{"compound": "covellite copper(II) sulfide", "method": "AM05", "volume per atom [Å^3/atom]": 16.4, "lab value": "volume = 17.01 Å³/atom (diffraction)"}
{"compound": "cyanospinel potassium tetracyanozincate", "method": "BEEF-vdW", "volume per atom [Å^3/atom]": 23.5, "lab value": "volume = 22.41 Å³/atom (diffraction)"}
{"compound": "helvine (Mn4Be3Si3O12S)", "method": "r2SCAN0", "volume per atom [Å^3/atom]": 12.2, "lab value": "volume = 12.14 Å³/atom (diffraction)"}
{"compound": "spinel Cr2ZnSe4", "method": "PBE", "volume per atom [Å^3/atom]": 21.2}
{"compound": "tetragonal barium tungstate", "method": "HSE06", "volume per atom [Å^3/atom]": 17.0}
{"compound": "VPbO3Cl", "space_group": "Pnma, orthorhombic", "method": "r²SCAN", "volume per atom [Å^3/atom]": 16.1}
{"compound": "TiBaSi3O9", "space_group": "P-6c2, hexagonal", "method": "optB88-vdW", "volume per atom [Å^3/atom]": 13.6, "lab value": "volume = 13.31 Å³/atom (diffraction)"}
{"compound": "perite (BiPbO2Cl)", "method": "HSE06", "volume per atom [Å^3/atom]": 19.9, "lab value": "volume = 19.49 Å³/atom (diffraction)"}
{"compound": "cubic perovskite potassium manganese fluoride", "space_group": "Pm-3m, cubic", "method": "r2SCAN+D3", "volume per atom [Å^3/atom]": 14.5, "lab value": "volume = 14.65 Å³/atom (293 K, diffraction)"}
{"compound": "gallium phosphide (GaP)", "method": "r2SCAN0", "volume per atom [Å^3/atom]": 20.1, "lab value": "volume = 20.24 Å³/atom (diffraction)"}
{"compound": "CaAl2Si2O7(OH)2·H2O", "space_group": "Cmcm, orthorhombic", "method": "vdW-DF3-opt2", "volume per atom [Å^3/atom]": 8.9, "lab value": "volume = 8.90 Å³/atom (diffraction)"}
{"compound": "Mn3Sm2Sb4S12", "space_group": "C2/m, monoclinic", "method": "HSE06", "volume per atom [Å^3/atom]": 22.2, "lab value": "volume = 22.05 Å³/atom (293 K, diffraction)"}
{"compound": "FeB-type PtY", "method": "r²SCAN", "volume per atom [Å^3/atom]": 22.1}
{"compound": "vysotskite (palladium sulfide)", "space_group": "P42/m, tetragonal", "method": "r2SCAN+rVV10", "volume per atom [Å^3/atom]": 17.2, "lab value": "volume = 17.08 Å³/atom (diffraction)"}
{"compound": "Cu2CdSiS4", "space_group": "Pmn21", "method": "rev-vdW-DF2", "volume per atom [Å^3/atom]": 19.3, "lab value": "volume = 19.24 Å³/atom (diffraction)"}
{"compound": "AuCu3-type Pd3Lu", "method": "rVV10", "volume per atom [Å^3/atom]": 17.4, "lab value": "volume = 16.35 Å³/atom (diffraction)"}